First-principles data

Crystal & Space group & System & Method & Remark & Result & expt. \\
\hline
TaMoCo4Al2 & P4/mmm & - & PBEsol & - & V/N 13 A^3/atom & - \\
B1 niobium carbide & - & - & SCAN & - & N(E) within ~0.2 eV of E$_F$ 0.352 states/eV per atom; avg. Fermi velocity v$_F$ 8.420 10⁵ m/s & - \\
Ga$_3$Ti$_5$ & No. 65 & - & r²SCAN+SOC & - & V/N 16 A^3/atom & Ga3Ti5 (P63/mcm): volume 16.55 Å³/atom (diffraction) \\
Al$_4$NiPt$_2$Rh & No. 44 & -1.6% [010] uniaxial strain & MACE-MPA-0 (machine-learned potential) & doubtful: it relaxed to a cell whose proportions differ from the given one's by over 8% & strain energy 1.120 meV/atom; tension-positive uniaxial stress -1.854 GPa & - \\
Hg$_2$PbSSe$_2$ & No. 156 & - & HSE06 & - & calculated energy gap 0.0 eV & - \\
Ga$_6$OS$_2$Se$_6$ & No. 44 & using the Al$_6$S$_2$OSe$_6$ cell parameters & HSE06 & - & average distance from each atom to its closest neighbor 2.214 angstrom; average distance from the Ga site to the atoms in its nearest-neighbour shell 2.317 angstrom & - \\
GePb3 & Pmmn & - & LDA & doubtful: it includes the strain energy of another functional's geometry & ΔH$_f$ 0.3 eV atom⁻¹ & - \\
CdPd$_7$ & No. 225 & - & PET-MAD-S 1.6 (machine-learned potential) & without LO-TO splitting & highest-frequency Γ mode without LO–TO splitting 223 cm⁻¹ & - \\
strontium carbide-II & No. 15 & - & r²SCAN & - & V/N 19 A^3/atom & volume 19.25 Å³/atom (diffraction) \\
MgGa2SSe3 & P1 & +2% uniaxial strain along [001] & SCAN & - & calculated energy gap 2.5 eV & - \\
Ge2MnTe4 & R-3m & +1% biaxial strain in the (0001) plane & PBEsol+DMFT & - & largest long-lived d-shell local moment in the paramagnetic state 3.641 μ_B; maximum short-time (τ = 0) d-shell moment 3.786 μ_B & - \\
L21 InNi$_2$U & - & (001) biaxial strain, ε = +1.2% & r²SCAN & without LO-TO splitting & highest-frequency Γ mode without LO–TO splitting 161 cm⁻¹ & - \\
Ag$_3$Co$_{12}$Pd & No. 187 & - & LDA & - & N(E) within ~0.4 eV of E$_F$ 1.069 states/eV per atom; spin polarisation in the vicinity of the Fermi level -46.95 %; max. atomic spin moment m$_s$ 1.570 μ_B & - \\
Cu4Sn2SeSTe4 & Cm & - & MS-B86bl & - & N(E) within ~0.4 eV of E$_F$ 0.244 states/eV per atom & - \\
VFeNi4 & Cmmm & on the lattice of VFePd4 & r²SCAN & - & magnetization M 0.4 μ_B/atom & - \\
C$_8$H$_{12}$P$_4$ & No. 2 & - & HSE06+D3 & doubtful & conduction-band effective mass 2.11 mₑ & - \\